Computed values

Li2S (Fm-3m), at 4 GPa by DFT-HSE06 => calculated band-gap energy 4.28 eV
WZ InP, +3.6% strain along [0001], no Poisson relaxation by DFT (LDA) => calculated band-gap energy 0.23 eV [experiment: InP (P63mc): band gap 1.42 eV (nanostructure, 300 K, photoluminescence)]
sarcopside-type Ni3P2O8, uniaxially strained by +3% along [010] by LAK => calculated band-gap energy 2.84 eV [experiment: unstrained Ni3P2O8 (P21/c): band gap 4.74 eV (powder, diffuse reflectance)]
ZrTa2TiSi4 (Pmm2) by DFT-PBE => calculated band-gap energy 0.00 eV
BaHgO2 (R-3m) by HSE06@PBE => calculated band-gap energy 3.82 eV
WRe2O9 (P4/mmm) by WC => calculated band-gap energy 0.00 eV
Sn2CO6 (C2) by DFT (LDA) => calculated band-gap energy 1.86 eV
2H-WSSe by GFN1-xTB (tight binding) => calculated band-gap energy 1.52 eV [experiment: WSSe (P3m1): optical gap 1.9 eV (film, 1 layer, 0 K, photoluminescence)]
bulk Janus 3R-MoSSe, uniaxially strained by +1% along [11-20] by HSE06@PBE => calculated band-gap energy 1.09 eV [experiment: MoSSe (P3m1): band gap 1.96 eV (film, 1 layer, 13 K, scanning tunnelling spectroscopy)]
HfGeO4 (P-421m), on the lattice of HfTiO4 by DFT-PBE => calculated band-gap energy 1.87 eV
2H-SiC (P63mc), -2.25% uniaxial strain along [11-20] by DFT-PBEsol => calculated band-gap energy 1.86 eV [experiment: unstrained SiC (2H, P63mc): band gap 3.2 eV]
PdPtSn8 (C222), +3% uniaxial strain along [100] by LAK => calculated band-gap energy 0.00 eV